First-principles data

| Formula | Space group | Case | experiment | Functional | Remark | Volume [Å³/atom] |
|---|---|---|---|---|---|---|
| BaAg2SnS4 | I222, No. 23 | - | volume = 24.78 Å³/atom (diffraction) | r²SCAN | - | 25.4 |
| ZrPtGe | F-43m, No. 216 | - | ZrPtGe (Pnma): volume = 16.91 Å³/atom (295 K, diffraction) | r²SCAN | - | 19.6 |
| fcc Pt | - | - | volume = 15.09 Å³/atom (diffraction) | vdW-DF2 | - | 17.3 |
| BaRh2Cu | R-3m, No. 166 | - | - | PET-OMAD-S (machine-learned potential) | - | 22.2 |
| MgMnTeO6 | P312 | - | - | HSE | not the ground state | 10.7 |
| Hf2Si | I4/mcm | -1.2% biaxial strain in the (001) plane | - | HSEsol | - | 18.0 |
| PbSi4C5 | Imm2 | - | - | PET-OMat-S (machine-learned potential) | - | 11.8 |
| KTlTe2 | I4/mcm, No. 140 | - | - | r²SCAN | - | 35.7 |
| Cs2KInBr4 | P2/m, No. 10 | P = 6 GPa | - | PET-OMAD-S (machine-learned potential) | - | 31.4 |
| BaCa2SiO5 | P-42m, No. 111 | - | - | r²SCAN | - | 15.2 |
| ZrMoW4 | F-43m, No. 216 | - | - | LAK | - | 18.0 |
| SrLaPd2Sb2 | P-3m1, No. 164 | - | - | AM05 | - | 25.7 |
| Au2CuSiTe4 | I-4, No. 82 | - | - | HSE | - | 28.2 |
| In2AlGaSe4 | C2, No. 5 | - | - | PBEsol+D3 | doubtful: it relaxed to a cell whose proportions differ from the given one's by over 8% | 23.9 |
| Sc2SbS | R-3m, No. 166 | - | - | HSE | - | 21.1 |
| AgCd2Ga | R3m, No. 160 | - | - | SOGGA | - | 18.5 |
| In2Al4P5Bi | P3m1, No. 156 | - | - | GGA-PBEsol | - | 23.7 |
| Mg2RhAl2In | C2/m | - | - | PET-MAD-S 1.6 (machine-learned potential) | - | 18.1 |
| YBiO4 | P2/c | - | - | PET-OMat-S+D3(BJ) (machine-learned potential) | - | 13.3 |
| HgCd2Se3 | Cc | - | - | r²SCAN | - | 29.1 |
| Ta2NbW3 | P4/mmm | - | - | PET-OMat-S (machine-learned potential) | - | 17.1 |
| Sr2Al3Ge | Pmm2 | - | - | PET-OMat-S (machine-learned potential) | - | 27.1 |
| NiPt3Co4 | C222 | - | - | GGA-PBEsol | - | 12.4 |
| RhSn2 | Fm-3m, No. 225 | - | RhSn2 (I4/mcm): volume = 19.25 Å³/atom (diffraction) | PET-OMAD-S (machine-learned potential) | - | 21.0 |
| β-WB | Cmcm | - | WB (I41/amd): volume = 10.27 Å³/atom (diffraction) | HSE | - | 10.3 |
| La2RuAgC | P4/mmm, No. 123 | - | - | vdW-DF2 | - | 24.2 |
| cubic BaZrO3 | Pm-3m | -2% uniaxial strain along [001] | unstrained BaZrO3 (Pm-3m): volume = 14.73 Å³/atom (diffraction) | rigid-ion Morse (force field) | - | 14.6 |
| GaAl3As3Sb | P3m1, No. 156 | -1.2% biaxial strain parallel to (0001) | - | r²SCAN | - | 24.0 |
| SrCaIr4Ge4 | Cmmm, No. 65 | +0.5% biaxial strain parallel to (001) | - | optB88-vdW | - | 19.2 |
| MgCuO2 | Cmme, No. 67 | -1.5% uniaxial strain parallel to [010] | - | r²SCAN | - | 9.3 |
| In2S3 | R-3, No. 148 | - | In2S3 (R-3c): volume = 21.83 Å³/atom (diffraction) | r²SCAN | - | 23.1 |
| GaFeN8 | P-1, No. 2 | - | - | SevenNet-l3i5 (machine-learned potential) | - | 7.6 |